Al3NP2 (space group P63mc) by DFT (PBEsol) (remark: without LO-TO splitting) => highest Γ-point phonon frequency 709 cm^-1
Pt3S4Se2 (space group P3m1) by r2SCAN+rVV10 (remark: without LO-TO splitting) => highest Γ-point phonon frequency 338 cm^-1
CS2 (space group R-3c) by DFT (LDA) (remark: without LO-TO splitting) => highest Γ-point phonon frequency 1562 cm^-1 [lab value: CS2 (Cmce): highest zone-centre phonon = 1530 cm⁻¹ (ATR infrared)]
Ni3Sb (space group I4/mmm) by hybrid DFT (HSE06) (remark: without LO-TO splitting) => highest Γ-point phonon frequency 260 cm^-1
AuPt2Zn (space group I-4m2) by DFT (PBEsol) (remark: doubtful: differences from other cells or methods may come from unequal k-meshes, smearings or other settings; without LO-TO splitting) => highest Γ-point phonon frequency 180 cm^-1
RbZnAs (space group P-6m2) by DFT (PBEsol) (remark: without LO-TO splitting) => highest Γ-point phonon frequency 236 cm^-1
AcZn2VN4 (space group I-42m), -2% uniaxial strain along [001] by DFT (r2SCAN) (remark: without LO-TO splitting) => highest Γ-point phonon frequency 789 cm^-1
LiSc2O3H (space group Immm) by DFT (PBEsol) (remark: without LO-TO splitting) => highest Γ-point phonon frequency 1909 cm^-1
AgInSn2 (space group P4/mmm), +4.5% shear strain between [100] and [001] by AM05 (remark: without LO-TO splitting) => highest Γ-point phonon frequency 118 cm^-1
Pd3Se2 (space group R32), at 7.5 GPa by DFT (r2SCAN) (remark: without LO-TO splitting) => highest Γ-point phonon frequency 244 cm^-1
Ag8CuNi (space group Cmmm), -3% biaxial strain in the (001) plane by DFT (PBEsol) (remark: without LO-TO splitting) => highest Γ-point phonon frequency 225 cm^-1
Ti6Ga2C (space group P-62m) by hybrid DFT (HSE06) (remark: without LO-TO splitting) => highest Γ-point phonon frequency 598 cm^-1
Al2AsSb (space group Pmm2) by DFT (PBEsol) (remark: without LO-TO splitting) => highest Γ-point phonon frequency 358 cm^-1
Ta2Mn (space group I4/mmm) by DFT (r2SCAN) (remark: without LO-TO splitting) => highest Γ-point phonon frequency 267 cm^-1
SrSn2Se3 (space group P-3m1) by PET-OMAD-S (machine-learned potential) (remark: without LO-TO splitting) => highest Γ-point phonon frequency 164 cm^-1
Cu2HgTiSSe3 (space group Cm), +3% shear strain between [001] and [010] by DFT (PBEsol) (remark: without LO-TO splitting) => highest Γ-point phonon frequency 393 cm^-1
Cr2Zn (space group I4/mmm), on the lattice of Cr2Al by hybrid DFT (HSE06) (remark: without LO-TO splitting) => highest Γ-point phonon frequency 338 cm^-1
PSF3 (space group Pmn2_1) by PET-MAD-S 1.6+D3(BJ) (machine-learned potential) (remark: without LO-TO splitting) => highest Γ-point phonon frequency 944 cm^-1
Pb4SSe2Te (space group P4/mmm), +0.5% biaxial strain in the (001) plane by DFT (PBEsol) (remark: without LO-TO splitting) => highest Γ-point phonon frequency 183 cm^-1
BaFe2PAs (space group I4mm), +1.5% uniaxial strain along [100] by DFT (PBEsol) (remark: without LO-TO splitting) => highest Γ-point phonon frequency 422 cm^-1
BaPdZn2Si (space group I4mm) by DFT (PBEsol) (remark: without LO-TO splitting) => highest Γ-point phonon frequency 285 cm^-1
Cd3MgS2Te2 (space group R3m) by DFT (PBEsol) (remark: without LO-TO splitting) => highest Γ-point phonon frequency 358 cm^-1
Ge2Sn2S3Se (space group R3m), +2.25% shear strain between [1-100] and [0001] by DFT (r2SCAN) (remark: doubtful: it relaxed to a cell whose proportions differ from the given one's by over 8%; without LO-TO splitting) => highest Γ-point phonon frequency 266 cm^-1
PbSe2 (space group P4_2/mnm) by DFT (r2SCAN) (remark: without LO-TO splitting) => highest Γ-point phonon frequency 166 cm^-1
CrCdInF6 (space group P312), on the lattice of MoCdInF6 by DFT (r2SCAN) (remark: without LO-TO splitting) => highest Γ-point phonon frequency 487 cm^-1
Ta6O (space group C2/m), +2.4% biaxial strain in the (001) plane by DFT (PBEsol) (remark: without LO-TO splitting) => highest Γ-point phonon frequency 644 cm^-1
MgVN2 (space group R-3m) by DFT (PBEsol) (remark: without LO-TO splitting) => highest Γ-point phonon frequency 714 cm^-1
α-Zn2V2O7 (space group C2/c), +1% biaxial strain in the (001) plane by DFT (PBEsol) (remark: without LO-TO splitting) => highest Γ-point phonon frequency 960 cm^-1
InGa2AlSb4 (space group C2/m) by DFT (r2SCAN) (remark: without LO-TO splitting) => highest Γ-point phonon frequency 215 cm^-1
As2SSe2 (space group R-3m) by CHGNet 0.3.0+D3(BJ) (machine-learned potential) (remark: without LO-TO splitting) => highest Γ-point phonon frequency 219 cm^-1
AuCuIn4 (space group P4/mmm), +1% biaxial strain in the (110) plane by DFT (r2SCAN) (remark: without LO-TO splitting) => highest Γ-point phonon frequency 162 cm^-1
Cd2BN2Cl (space group C2/c) by DFT (r2SCAN) (remark: without LO-TO splitting) => highest Γ-point phonon frequency 1726 cm^-1